DFT (PBE) run on ferroelectric LiNbO3 (remark: without LO-TO splitting) finished: highest zone-center phonon = 855 cm⁻¹; vs observed: LiNbO3 (R-3): highest zone-centre phonon = 738 cm⁻¹ (powder, Raman scattering)
DFT (r2SCAN) run on TiGeSi2O8 in #156 (remark: doubtful) finished: hole mass (harmonic mean over directions) = 1.900 m_e
PBE+U run on Rb2AgFeF6 in #139 finished: largest spin moment on one atom = 4.390 μB
MACE-MPA-0 (machine-learned potential) run on InGaAl2O6 in #146 (remark: without LO-TO splitting) finished: highest zone-center phonon = 670 cm⁻¹
DFT (PBEsol) run on ilmenite-type LiAsO3 in R-3, -0.8% biaxial strain in the (0001) plane finished: energy relative to the unstrained cell = 1.858 meV/atom, mean in-plane stress, positive in tension = -3.380 GPa
DFT (LDA) run on Na3In in #225 finished: volume = 26.7 Å³ per atom
DFT (PBEsol) run on Ca6MnN5 in #193, alternating spin-up and spin-down (0001) planes finished: lattice constant a = 6.156 Å, lattice constant c = 12.20 Å, density = 3.032 g/cm³, mean distance to the nearest neighbour = 2.176 Å; vs observed: Ca6MnN5 (P63/mcm): a = 6.227, c = 12.312 Å (powder X-ray diffraction)
DFT (PBE) run on Ca2TiVO6 in #123 (remark: doubtful) finished: density of states at the Fermi level = 0.271 states/eV per atom, largest spin moment on one atom = 0.492 μB
DFT (PBEsol) run on LuInScAlO6 in #146 finished: formation energy = -2.94 eV per atom
TPSS run on hexagonal close-packed Lu finished: volume = 22.4 Å³ per atom; vs observed: volume = 29.69 Å³/atom (diffraction)
PBE0 run on Pb2ZrTiO6 in #99 finished: calculated band gap = 3.67 eV
DFT (r2SCAN) run on NbPBr in P-6m2, +1.5% biaxial strain in the (0001) plane finished: calculated band gap = 0.00 eV
DFT (PBE) run on Ba2ZrTiO6 in #123, (001) plane strained biaxially by +1.5% (remark: doubtful) finished: hole mass (harmonic mean over directions) = 1.209 m_e
rev-vdW-DF2 run on Ru3Ir in Pmm2, -1.5% biaxial strain in the (010) plane finished: density of states within about 0.2 eV of the Fermi level = 0.799 states/eV per atom, mean Fermi velocity = 5.959 10⁵ m/s
DFT (r2SCAN) run on Mg4Zn3O7 in R-3m (remark: doubtful: it includes the strain energy of another functional's geometry) finished: formation energy = -2.35 eV per atom
DFT (PBE) run on GeSi2N4 in #6, -2% [010] uniaxial strain finished: calculated smallest direct gap = 3.935 eV